Computed values

hexagonal molybdenum nitride (MoN) (#194), under uniaxial strain of +1.5% in the [0001] direction by DFT (PBEsol) -> theoretical band gap 0.00 eV; vs measured: unstrained MoN (hexagonal, ordered, P63mc): band gap = 0 eV (a metal, no gap)
Cd2Hg2SeSTe2 (Pm) by CAM-B3LYP -> theoretical band gap 2.86 eV
trigonal aluminum indium phosphide (AlIn$_5$P$_6$) (#162) by hybrid DFT (HSE06) -> theoretical band gap 0.00 eV
trigonal zirconium tin platinum sulfide (Zr$_2$Sn$_2$PtS$_{10}$) (#164), at 1 gigapascals by HSE06+D3(BJ) -> theoretical band gap 0.93 eV
orthorhombic strontium lead hafnium oxide (SrPbHf$_2$O$_6$) (#44), under uniaxial strain of -2% in the [001] direction by DFT (r2SCAN) -> theoretical band gap 4.01 eV
Al2NP (Pmn21), -1% biaxial strain in the (001) plane by r2SCANh -> theoretical band gap 1.16 eV
rhombohedral lanthanum indium oxide (LaInO$_3$) (#167) by M06-SX -> theoretical band gap 4.93 eV
bulk Janus 3R-MoSSe by HSE06+D3(BJ) -> theoretical band gap 1.13 eV; vs measured: MoSSe (P3m1): optical gap = 1.78 eV (film, 1 layer, 0 K, photoluminescence of the neutral exciton)
hexagonal CaZnOTe (#186) by DD-RSH-CAM -> theoretical band gap 2.84 eV
rhombohedral NaHSe (#166) by SCAN0 -> theoretical band gap 4.72 eV
orthorhombic Li$_3$Cl$_2$At (#44), biaxially strained by -1.2% in the (001) plane by DFT (r2SCAN) -> theoretical band gap 3.78 eV
rhombohedral scandium indium nitride (ScInN$_2$) (#166), biaxially strained by +0.8% in the (0001) plane by DD-RSH-CAM -> theoretical band gap 3.09 eV
rhombohedral AuSiAs (#160), under uniaxial strain of -3% in the [11$\bar{2}$0] direction by hybrid DFT (HSE06) -> theoretical band gap 1.00 eV
cubic Sc-Cu-Ag compound Sc$_4$Cu$_3$Ag (#229) by DFT (PBEsol) -> theoretical band gap 0.00 eV
tetragonal scandium titanium aluminum nitride (Sc$_2$TiAlN) (#123) by DFT (r2SCAN) -> theoretical band gap 0.00 eV
cubic BaSrMgMoO$_6$ (#216), at 5 gigapascals by hybrid DFT (HSE06) -> theoretical band gap 3.48 eV
BaIBr (F-43m) by HSE06+D3 -> theoretical band gap 5.19 eV; vs measured: BaIBr (Pnma): band gap = 5.58 eV (measured exciton peak)
tetragonal Lu-Ru-In compound LuRuIn$_5$ (#123), at the lattice parameters of LaRuIn$_5$ by HISS+SOC -> theoretical band gap 0.00 eV
triclinic Cu$_2$InBTeSe$_3$ (#1) by hybrid DFT (HSE06) -> theoretical band gap 1.58 eV
NbTiMoS6 (P3m1) by PBEsol+DMFT -> theoretical band gap 0.00 eV
orthorhombic potassium rubidium silver oxide (KRbAg$_2$O$_4$) (#38), at 10 gigapascals by r2SCAN0 -> theoretical band gap 3.24 eV
monoclinic Sr$_3$La$_3$AlGa$_2$Si$_3$ (#5) by DFT (PBEsol) -> theoretical band gap 0.00 eV
CaY2SnO6 (R3), +3% biaxial strain in the (10-10) plane by DFT (PBEsol) -> theoretical band gap 3.33 eV
monoclinic zirconium vanadium sulfide (ZrVS$_4$) (#8), at the lattice parameters of ZrMoS$_4$ by HSE06+D3(BJ) -> theoretical band gap 0.00 eV
CdGeP$_2$ chalcopyrite by DD-r2SCANH -> theoretical band gap 1.62 eV; vs measured: band gap = 1.8 eV (chalcopyrite, 298 K)
orthorhombic calcium cadmium arsenide (Ca$_2$CdAs$_2$) (#36) by DD-r2SCANH -> theoretical band gap 1.84 eV; vs measured: band gap = 1.0 eV (UV/vis absorption)
triclinic InGaAs$_2$O$_8$ (#2) by hybrid DFT (HSE06) -> theoretical band gap 2.85 eV
InGaAl2Sb2As2 (Cm) by DFT (r2SCAN) -> theoretical band gap 0.57 eV
cubic barium ruthenium indium oxide (Ba$_2$RuInO$_6$) (#225), biaxially strained by +1% in the (111) plane by DFT (PBEsol) (remark: not the ground state) -> theoretical band gap 0.30 eV
tetragonal Ga$_7$As$_6$Bi (#119) by HISS -> theoretical band gap 0.77 eV
β-Cu$_2$HgI$_4$ by DFT (r2SCAN) -> theoretical band gap 0.89 eV; vs measured: Cu2HgI4 (I-42m): band gap = 1.96 eV (film, optical measurement)
rhombohedral RbCa$_2$O$_6$At (#148), at the lattice parameters of RbSr$_2$O$_6$At by hybrid DFT (HSE06) -> theoretical band gap 2.84 eV